1. BiBO3 [P21]: r2SCAN+rVV10 volume 13.0 Å³/atom; vs experiment: BiBO3 (P21/c): volume 13.07 Å³/atom (diffraction)
2. Mg(OH)2 [Cmc2_1]: r2SCAN+U+rVV10 magnetic moment per atom 0.00 μB/atom
3. BrCl [Cmcm]: DFT-HSE06 calculated band gap 2.95 eV
4. Zr2InN MAX phase: DFT-PBE magnetic moment per atom 0.00 μB/atom
5. La2VO5 [I4mm]: DFT-r2SCAN ΔHf -3.30 eV per atom
6. CuFeO(AsO4) [Pnma]: DFT-r2SCAN largest altermagnetic splitting between spin-up and spin-down bands 0.15 eV, average AM spin splitting 0.015 eV, energy gain of the most stable altermagnetic configuration over the lowest non-altermagnetic one 0.8 meV per magnetic atom
7. RhCd2 [P4/mmm]: DFT-r2SCAN magnetic moment per atom 0.00 μB/atom
8. Ra4TiSi3O12 [P1]: the Bethe-Salpeter equation (on r2SCAN's bands) BSE binding energy of the lowest singlet exciton 1.952 eV, E(first bright exciton) − E(S1) 1130 meV, energy of the first non-dark singlet exciton relative to the lowest singlet 0.000 meV, total oscillator strength f_tot of the first bright exciton 0.10 per nm³, oscillator strength f of the lowest-energy bright exciton, maximized over light polarization 0.3 per nm³, exciton singlet–triplet splitting 142.4 meV
9. K2MnPdF6 [P2_1/c]: DFT-HSE06 calculated min. direct gap 3.05 eV, volumetric mass density 3.88 g/cm3, decomposition energy (negative if stable) 45 meV atom⁻¹
10. Y2AuIn [Fm-3m]: DFT-PBE magnetic moment per atom 0.00 μB/atom
11. Rb2CuRhCl6 [Fm-3m]: r2SCAN with spin-orbit coupling r2SCAN spin splitting at the valence band maximum 0.000 meV, r2SCAN Rashba coefficient αR at the valence band maximum 0.00 eV Å, conduction-band-edge spin splitting calculated with r²SCAN 0.000 meV, αR (CBM, r2SCAN) 0.00 eV Å, valley splitting Δv of the valence band edge at the r²SCAN level 0.000 meV
12. half-Heusler NbRhSn: r2SCAN+rVV10 ΔHf -0.58 eV per atom
13. OsO3 [P6/mmm]: DFT-r2SCAN volumetric mass density 7.01 g/cm3, decomposition energy (negative if stable) 16 meV atom⁻¹, E_coh 5.20 eV per atom, DOS(EF) 0.40 per eV per atom
14. K2Ti2Sb2O [I4/mmm]: DFT-r2SCAN magnetic moment per atom 0.00 μB/atom
15. BaCaSi [Pnma]: LAK ΔHf -0.45 eV per atom
16. U2BN [R-3m]: DFT-r2SCAN volume 14.2 Å³/atom